First-principles data

DFT (PBEsol) run on Ga5Al3As7Sb in Pm finished: calculated largest gap near E_F = 0.314 eV, calculated HOMO-LUMO gap = 0.314 eV
r2SCAN meta-GGA run on KRb2OCl in Cmcm, neutral Li interstitial defect, 30-atom cell finished: calculated largest gap near E_F = 1.385 eV, calculated HOMO-LUMO gap = 0.000 eV
HSE06 hybrid DFT run on ordered GaP0.5Sb0.5 in P1 finished: calculated largest gap near E_F = 0.826 eV, calculated HOMO-LUMO gap = 0.826 eV
OFR2 run on Cu2SrBaS2F2 in P4mm, neutral F vacancy, 32-atom cell finished: calculated largest gap near E_F = 0.729 eV, calculated HOMO-LUMO gap = 0.264 eV
DFT-LDA run on Ba2Mg2Sb3 in P-1 finished: calculated largest gap near E_F = 0.259 eV, calculated HOMO-LUMO gap = 0.259 eV
MS0 run on SrBaPBr in R3m, neutral Sr vacancy, 28-atom cell finished: calculated largest gap near E_F = 1.253 eV, calculated HOMO-LUMO gap = 0.508 eV
HSE06 hybrid DFT run on Ti3SiO8 in Pm finished: calculated largest gap near E_F = 4.297 eV, calculated HOMO-LUMO gap = 4.297 eV
B3LYP run on alpha-germanium monoselenide, Pt-for-Ge substitution, 12.5% Pt (remark: doubtful: the step to a band edge, which was taken from another method's bands, may not hold here) finished: calculated largest gap near E_F = 1.617 eV, calculated HOMO-LUMO gap = 1.617 eV [observed: undoped GeSe (Pnma): band gap = 1.0 eV (single crystal, optical absorption)]
M08-HX run on Ga2Sc2GeO8 in C2/m, neutral Sc vacancy, 26-atom cell (remark: doubtful: the moment doesn't fit the electron count, so bands are partly filled on this k-mesh) finished: calculated largest gap near E_F = 2.238 eV, calculated HOMO-LUMO gap = 0.000 eV, net magnetic moment of the simulation cell (spin only) = 2 μ_B, largest local magnetic moment (spin contribution) = 0.728 μ_B
GW (G0W0 from PBE) run on Cs2Se2O5 in P1, neutral O vacancy (site 4 of 5), 27-atom cell finished: calculated largest gap near E_F = 4.555 eV, calculated HOMO-LUMO gap = 4.555 eV
OFR2 run on magnesium copper aluminum selenide (Mg2CuAlSe4) in I-42m finished: calculated largest gap near E_F = 1.589 eV, calculated HOMO-LUMO gap = 1.589 eV
HSE06 hybrid DFT run on cesium manganese iodide (Cs3MnI5) in I4/mcm, Na-for-Cs substitution (10-fold site), 1 in 12 finished: calculated largest gap near E_F = 4.169 eV, calculated HOMO-LUMO gap = 4.169 eV, net magnetic moment of the simulation cell (spin only) = 20 μ_B, largest local magnetic moment (spin contribution) = 4.619 μ_B
r2SCAN meta-GGA run on GaIn5P5As in Pmm2, neutral P vacancy (site 4 of 5), 24-atom cell (remark: doubtful: the moment doesn't fit the electron count, so bands are partly filled on this k-mesh) finished: calculated largest gap near E_F = 0.384 eV, calculated HOMO-LUMO gap = 0.000 eV
optPBE-vdW run on ZnBe2BaB2O6F2 in P-3, neutral antisite B on the Be sublattice, 42-atom cell finished: calculated largest gap near E_F = 5.041 eV, calculated HOMO-LUMO gap = 0.000 eV
HSE06 hybrid DFT run on KNa2Ag3P2 in R-3m, neutral Na vacancy, 32-atom cell finished: calculated largest gap near E_F = 1.141 eV, calculated HOMO-LUMO gap = 0.000 eV
HSE06 hybrid DFT run on In3PAs2 in P21, Mg substituting for In (site 2 of 3), 1 in 12 finished: calculated largest gap near E_F = 0.800 eV, calculated HOMO-LUMO gap = 0.000 eV [observed: undoped In3PAs2 (alloy, F-43m): band gap = 0.7 eV (0 K, transmission edge and photoluminescence)]
r2SCAN+D3(BJ) run on ZnCdSSe in R3m, Li-for-Cd substitution (site 2 of 4), 1 in 12 finished: calculated largest gap near E_F = 1.289 eV, calculated HOMO-LUMO gap = 0.000 eV [observed: Cd0.5Zn0.5S0.5Se0.5 (wurtzite, P63mc): band gap = 2.43 eV (film, 300 K, optical transmission)]
r2SCAN meta-GGA run on VTaO4 in P2/c, neutral O interstitial, 24-atom cell finished: calculated largest gap near E_F = 0.374 eV, calculated HOMO-LUMO gap = 0.099 eV
r2SCAN+D3(BJ) run on γ-gallium(II) selenide finished: calculated largest gap near E_F = 1.462 eV, calculated HOMO-LUMO gap = 1.462 eV [observed: band gap = 2.01 eV (295 K, photoluminescence peak)]
LAK run on silicon dioxide (SiO2) in P6322, Re-for-Si substitution, 25% Re finished: calculated largest gap near E_F = 3.086 eV [observed: undoped SiO2 (quartz, P3121): band gap = 9.0 eV (approximate)]
r2SCANh run on calcium bismuth oxide (Ca4Bi2O) in I4/mmm finished: calculated largest gap near E_F = 1.678 eV, calculated HOMO-LUMO gap = 1.678 eV
PBEsol+D3 run on N5S5Cl in C2/c, I-for-Cl substitution, 1 in 4 finished: calculated largest gap near E_F = 1.068 eV, calculated HOMO-LUMO gap = 1.068 eV
HSE06 hybrid DFT run on barium titanium lead oxide (Ba3Ti2PbO9) in P-3m1, neutral Ba vacancy (site 2 of 2), 30-atom cell (remark: doubtful: the moment doesn't fit the electron count, so bands are partly filled on this k-mesh) finished: calculated largest gap near E_F = 2.419 eV, calculated HOMO-LUMO gap = 0.000 eV, net magnetic moment of the simulation cell (spin only) = 1.5 μ_B, largest local magnetic moment (spin contribution) = 0.225 μ_B
HLE17 run on ilmenite-type magnesium metagermanate in R-3 finished: calculated largest gap near E_F = 4.636 eV, calculated HOMO-LUMO gap = 4.636 eV [observed: MgGeO3 (Pbca): optical gap = 5.68 eV (polycrystal, 295 K, diffuse reflectance)]